In experiments on SrAl2B2O7 (R32), the volume is 13.84 Å³/atom (diffraction). We ran MACE-MPA-0+D3(BJ) (machine-learned potential) on SrAl2B2O7 in R32 and found that its volume is 14.1 Å³/atom.

When SrTiO3 (strontium titanium oxide) in Amm2 ((010)-plane biaxial strain: +2%, cell clamped out of plane) is calculated with rigid-ion Morse (force field) (remark: doubtful), the energy relative to the unstrained cell is 11.70 meV/atom and the mean in-plane stress, positive in tension is 7.391 GPa.

When EuSrO2 in Pm is calculated with PBE, the computed band gap is 0.00 eV.

When CdI2 (CdI2 type, P-3m1) is measured, the shear modulus is 8.51 GPa (298 K, Hill average of single-crystal elastic constants, Brillouin scattering). When CdI2 (cadmium iodide) in R-3m is calculated with PBE+D3(BJ), the shear modulus (Hill average) is 9.23 GPa, the Young's modulus (Hill average) is 23.61 GPa, the elastic constant C11 is 42.76 GPa, the elastic constant C12 is 15.23 GPa and the elastic constant C13 is 8.41 GPa.

When the Tm-Fe-Ni compound TmFe2Ni in P6_3/mmc is calculated with PBE, the lattice constant a is 4.967 Å and the lattice constant c is 16.56 Å.

When Ba (Im-3m) is measured, the volume is 62.50 Å³/atom (5 K, diffraction). We ran PET-OMat-S (machine-learned potential) on Ba in Im-3m and found that its volume is 63.9 Å³/atom.

Measurements on GaN (P63mc) find a Young's modulus of 295 GPa (nanoindentation). Measurements on GaN (wurtzite, P63mc) find a shear modulus of 121 GPa (single crystal, indentation). We ran LDA on rocksalt GaN in Fm-3m and found that its shear modulus (Hill average) is 163.3 GPa, its Young's modulus (Hill average) is 400.5 GPa, its elastic constant C11 is 380.6 GPa, its elastic constant C12 is 175.6 GPa and its elastic constant C44 is 223.1 GPa.

When SnGe3Si2N8 in Pm (-0.8% [010] uniaxial strain) is calculated with PBEsol, the energy relative to the unstrained cell is 0.968 meV/atom and the uniaxial stress, positive in tension is -3.023 GPa.

Measurements on unstrained CdSe (P63mc) find a = 6.05 Å and a density of 5.66 g/cm³. We ran PBEsol on wurtzite CdSe (+1% [0001] uniaxial strain) and found that its lattice constant a is 4.295 Å, its lattice constant c is 7.100 Å, its density is 5.605 g/cm³, its mean distance to the nearest neighbour is 2.638 Å, its shortest distance from Se to its first shell of neighbours is 2.638 Å and its longest distance from Se to its first shell of neighbours is 2.648 Å.

We ran r2SCAN on AlN in Fm-3m (at 6 GPa) and found that its mean electron mass is 0.40 m_e.

We ran rev-vdW-DF2 on NbW2ReS8 (niobium tungsten rhenium sulfide) in Pmm2 (+0.8% [001] uniaxial strain) and found that its volume is 18.2 Å³/atom.

When the Zr-Ni-Au-In compound Zr2NiAuIn in Cmmm is calculated with AM05 (remark: doubtful: the k-mesh, or the interpolation on it, may be too coarse), the density of states within about 0.2 eV of the Fermi level is 0.584 states/eV per atom.